DFT results

Within LDA, In1 N4 Sc2 Y1 in I-4m2, tetragonal (under uniaxial strain of -3% in the [110] direction) is found to have a volume of 11.9 Å³/atom.

β-quartz GeO2 in P6222 was studied in revPBE, where its volume equals 17.2 Å³/atom. In the lab, GeO2 (P42/mnm) shows a volume of 9.21 Å³/atom (diffraction).

ordered InP0.5As0.5 in R3m, rhombohedral was studied in PET-OMat-S+D3(BJ) (machine-learned potential), where its volume equals 27.0 Å³/atom.

Co1 Si4 Ti1 in F222, orthorhombic (at 20 GPa) was studied in rev-vdW-DF2, where its volume equals 11.7 Å³/atom.

alpha-zinc phosphide in P4_2/nmc, tetragonal was studied in PET-OMat-S+D3(BJ) (machine-learned potential), where its volume equals 18.0 Å³/atom. When it is measured, the volume is 18.59 Å³/atom (diffraction).

Within LDA, ordered GeS0.5Se0.5 in P2_1/c, monoclinic is found to have a volume of 20.5 Å³/atom.

Within r²SCAN, Ge2 Ni1 Pd1 in Pmn2_1, orthorhombic ((001)-plane biaxial strain: -1.5%) is found to have a volume of 14.6 Å³/atom.

ordered Hg0.5Zn0.5Se in P3m1, trigonal ((10-10)-plane biaxial strain: -1.6%) was studied in GGA-PBEsol, where its volume equals 25.2 Å³/atom.

Zr2Sn2S7Se in P3m1 was studied in r2SCAN+D3(BJ), where its volume equals 23.3 Å³/atom.

Al1 Ir1 Ru1 Ti1 in P4mm, tetragonal was studied in r²SCAN, where its volume equals 14.0 Å³/atom.

nickel monosilicide (NiSi) in P6_3/mmc, hexagonal was studied in LDA, where its volume equals 14.5 Å³/atom. In experiments on NiSi (Pnma), the volume is 12.09 Å³/atom (diffraction).

Ge3 Ir4 Ni4 Si5 in Pm, monoclinic was studied in MACE-MPA-0 (machine-learned potential), where its volume equals 14.0 Å³/atom.

Within rev-vdW-DF2, tantalum diarsenide (TaAs2) in I4/mmm, tetragonal is found to have a volume of 17.0 Å³/atom.

Within GGA-PBE, ordered Zr0.5Ti0.5O2 in Cmmm, orthorhombic ((001)-plane biaxial strain: -2%) is found to have a volume of 11.6 Å³/atom.

ordered Si0.5Ge0.25Sn0.25 in Cm, monoclinic (under uniaxial strain of -2.4% in the [100] direction) was studied in GGA-PBE, where its volume equals 24.9 Å³/atom.

Cd1 Fe4 Ni1 O8 in R3m, rhombohedral was studied in PBE+U, where its volume equals 11.6 Å³/atom.

4H-tin disulfide was studied in PBE+D3(BJ), where its volume equals 22.6 Å³/atom.

Within GGA-PBEsol, zinc sulfide (ZnS) in P6_3mc, hexagonal (relaxed from P63mc polymorph 1) is found to have a volume of 19.3 Å³/atom. In experiments on it, the volume is 19.78 Å³/atom (16-layer polytype, diffraction).

LaNbO4 in Pmn21 was studied in MACE-MPA-0 (machine-learned potential), where its volume equals 16.3 Å³/atom. In experiments on LaNbO4 (C2/c), the volume is 13.95 Å³/atom (diffraction).

Ag2 Cu1 Sn1 in Pmm2, orthorhombic ((001)-plane biaxial strain: -0.8%) was studied in GGA-PBEsol, where its volume equals 16.7 Å³/atom.

Within GGA-PBEsol, CsH2PO4 in P21/m is found to have a volume of 14.4 Å³/atom. In experiments on it, the volume is 14.67 Å³/atom (diffraction).

O6 Pb1 Sn1 Sr1 Zr1 in P4/mmm, tetragonal (at 2.5 GPa) was studied in SevenNet-0 (machine-learned potential), where its volume equals 14.2 Å³/atom.

Within r²SCAN, MoSi2-type Au2Al is found to have a volume of 16.4 Å³/atom.

Within GGA-PBEsol, β-brass (CuZn) in Pm-3m, cubic is found to have a volume of 12.3 Å³/atom. When it is measured, the volume is 12.77 Å³/atom (diffraction).

ordered Hf0.25Ti0.75Si in Pm, monoclinic was studied in MACE-MPA-0 (machine-learned potential), where its volume equals 15.4 Å³/atom.

ordered Ge0.25Si0.75O2 in C2, monoclinic was studied in AM05, where its volume equals 13.6 Å³/atom.

Cd1 Se1 Te1 Zn1 in P3m1, trigonal ((10-10)-plane biaxial strain: +3%) was studied in GGA-PBE, where its volume equals 30.5 Å³/atom.

Al4 Mg1 O8 Zn1 in Cm, monoclinic ((001)-plane biaxial strain: -0.75%) was studied in SevenNet-l3i5 (machine-learned potential), where its volume equals 10.0 Å³/atom.

Within LDA, ZrN in P63/mmc is found to have a volume of 11.6 Å³/atom. In experiments on ZrN (Fm-3m), the volume is 11.99 Å³/atom (diffraction).

Al4Se3S in P3m1 (+3% biaxial strain in the (0001) plane) was studied in PBE+D3(BJ), where its volume equals 24.7 Å³/atom.

Within GGA-PBEsol, Al2 In1 in I4/mmm, tetragonal is found to have a volume of 19.4 Å³/atom.

Within rigid-ion Morse (force field), infinite-layer CaCoO2 in P4/mmm, tetragonal (under uniaxial strain of -0.8% in the [100] direction) is found to have a volume of 12.2 Å³/atom.